DFT results

CaGaO (P4/nmm) by BLYP (remark: doubtful: it relaxed to a cell whose proportions differ from the given one's by over 8%) -> mean density of states in a window of roughly ±0.2 eV centred on E_F 0.186 states/eV per atom
NiAs-type PtSn (P63/mmc) by r2SCAN -> intrinsic resistivity at 300 K 7.6 micro-ohm cm
InGaAlSb3 (Imm2) by PET-OMAD-S (machine-learned potential) -> Debye characteristic temperature from elastic data 226.1 K
cubic sodium hexafluoroantimonate (NaSbF6) (Fm-3m) by PBEsol -> cell volume per atom 18.4 Å³ per atom [experiment: volume = 17.13 Å³/atom (diffraction)]
scheelite-type calcium molybdate by PBEsol (remark: doubtful) -> harmonic mean of the directional hole effective masses 2.087 m_e
SrCd (Pm-3m), +2.25% shear strain between [001] and [110] by PBE -> mean density of states in a window of roughly ±0.2 eV centred on E_F 0.686 states/eV per atom, average Fermi velocity 5.744 10⁵ m/s
tetragonal hafnium zirconium molybdenum nitride HfZrMo2N4 (P4/mmm), using the HfZrTi2N4 cell parameters by rVV10 -> mean density of states in a window of roughly ±0.2 eV centred on E_F 0.635 states/eV per atom
hexagonal lanthanum oxysulfide, (0001) biaxial strain, ε = +3% by PBEsol -> harmonic mean of the directional hole effective masses 2.002 m_e, elastic strain energy 18.29 meV atom⁻¹, avg. in-plane stress (+ = tension) 4.898 GPa